Calculated properties

crystal; space group; system; lab value; theory; remark; result
WMn; R-3m, No. 166; -; -; PET-OMat-S (machine-learned potential); not the ground state; mean atomic volume 14.0 Å^3/atom
hexagonal Gd2O3; P-3m1; -; Gd2O3 (Ia-3): volume = 15.70 Å³/atom (diffraction); DFT-PBE; -; mean atomic volume 14.5 Å^3/atom
InTe; -; atomically thin sheet; -; DFT (LDA); -; VBM depth below vacuum 5.21 eV
ordered Hf0.6Ti0.4N; R-3m, No. 166; -2.25% biaxial strain in the (0001) plane, other dimensions held; -; DFT-PBEsol; doubtful; energy relative to the unstrained structure 23.83 meV per atom